Simulation summary

| compound | symmetry | case | method | remark | result | observed |
|---|---|---|---|---|---|---|
| MoCr5AlGa | Pmm2 | -2.4% biaxial strain in the (001) plane | DFT (r2SCAN) | - | calculated band gap 0.00 eV | - |
| Hf5Ga3 | P63/mcm | +1.6% biaxial strain in the (0001) plane | optB86b-vdW | - | volume 19.7 Å³ per atom | unstrained Hf5Ga3 (P63/mcm): volume 19.48 Å³/atom (diffraction) |
| Zr2VS4Te2 | Cm | - | DFT (LDA) | doubtful: it includes the strain energy of another functional's geometry | formation energy -1.15 eV per atom | - |
| Hf2Co4MgZn | Amm2 | - | DFT (LDA) | doubtful: it includes the strain energy of another functional's geometry | formation energy -0.31 eV per atom | - |
| cubic perovskite TlNiF3 | - | -1% biaxial strain in the (110) plane | hybrid DFT (HSE06) | - | energy relative to the unstrained cell 1.242 meV/atom; mean in-plane stress, positive in tension -1.446 GPa | - |
| Cd2HfZrN4 | P2/m | on the lattice of Mg2HfZrN4 | DFT (PBEsol) | - | calculated band gap 1.76 eV | - |
| AgAuNiSn | P3m1 | at 2.5 GPa | DFT (LDA) | - | volume 16.3 Å³ per atom | - |
| Ba2Sc2O5 | Pbam | at 2 GPa | hybrid DFT (HSE06) | - | calculated smallest direct gap 4.399 eV; median energy of the optical transitions 10.24 eV | - |